Calculated properties

| Formula | Symmetry | Case | measured | Theory | Remark | Result |
|---|---|---|---|---|---|---|
| MgY₂Ni₉ | R3m, rhombohedral | - | - | SevenNet-0 (machine-learned potential) | - | V/N 13.9 Å³ per atom |
| NbWC₂ | Pmm2, orthorhombic | +1% strain applied along the [100] axis | - | DFT (PBEsol) | - | density of states within about 0.4 eV of the Fermi energy 0.525 states/eV per atom; strain energy per atom 2.344 meV/atom; σ (uniaxial, tension positive) 7.507 GPa |
| FeNiAs | P-62m | - | - | PBEsol+DMFT | - | maximum long-time d-shell magnetic moment in the paramagnetic phase 1.353 μ_B; maximum instantaneous local moment of a d shell 2.114 μ_B; quasiparticle mass enhancement 3.104 |
| SnTi₂Te₃Se₃ | P3m1, trigonal | at the lattice parameters of SnPd₂Te₃Se₃ | - | HSE06+D3(BJ) | - | density of states within about 0.2 eV of the Fermi energy 0.167 states/eV per atom |
| Rh₇Sn₃ | C2/m, monoclinic | under 6 GPa | - | DFT (PBEsol) | - | calculated electronic band gap 0.00 eV |
| TaMoCo₄ | P3̄m1, trigonal | - | - | DFT (PBEsol) | doubtful: two programs disagree under PBEsol | magnetic moment 0.09 μ_B/atom |
| layered LiCrO₂ | R3̄m, rhombohedral | -0.8% strain applied along the [0001] axis | unstrained LiCrO2 (R-3m): ordered moment 2.68 μB (for Cr, give or take 0.13) | HSE03 | not the ground state | max. atomic spin moment ms 2.869 μ_B |
| NbMoWReSe8 | Pmm2 | - | - | rVV10 | - | V/N 21.6 Å³ per atom |
| WFe₂Ni | P4/mmm, tetragonal | +1.6% (001) biaxial strain | - | DFT (PBEsol) | doubtful: the k-mesh, or the interpolation on it, may be too coarse | MAE per atom (> 0 for easy axis) 0.064 meV/atom; magnetocrystalline anisotropy energy per unit volume (positive values favor an easy axis) 0.888 MJ/m³ |
| LaNiRuAl2 | P4/nmm | - | - | PET-OMat-S (machine-learned potential) | - | ΔEf -0.52 eV/atom |
| VFeCoAg | Pmmm | - | - | DFT (PBEsol) | doubtful | orbital moment m_orb of the most strongly magnetic element 0.054 μ_B |
| LaNi₄Co | Cmmm, orthorhombic | - | - | DFT (r2SCAN) | - | lattice constant a 5.106 angstrom; length of lattice vector b 8.415 angstrom; unit-cell edge length c 3.960 angstrom; density 8.444 g/cm^3; nearest-neighbor distance averaged over all atoms 2.494 angstrom |
| Pt₂PdNiSi₄ | Pm, monoclinic | - | - | DFT (r2SCAN) | - | density of states within about 0.2 eV of the Fermi energy 0.257 states/eV per atom |
| LiICl₂ | P6₃/mmc, hexagonal | under 2 GPa | - | hybrid DFT (HSE06) | - | lattice constant a 3.917 angstrom; unit-cell edge length c 15.11 angstrom; density 3.387 g/cm^3; nearest-neighbor distance averaged over all atoms 2.545 angstrom; shortest bond length from Li to its first coordination sphere 2.582 angstrom; distance from Li to its farthest first-shell neighbor 2.582 angstrom |
| Mg₃NbAu₄ | P4/mmm, tetragonal | +2% (001) biaxial strain | - | hybrid DFT (HSE06) | doubtful: the k-mesh, or the interpolation on it, may be too coarse | density of states within about 0.2 eV of the Fermi energy 0.368 states/eV per atom |
| 4H-GeC | - | - | - | DFT (LDA) | - | directional harmonic mean hole mass ⟨1/mh*⟩⁻¹ 0.461 m0 |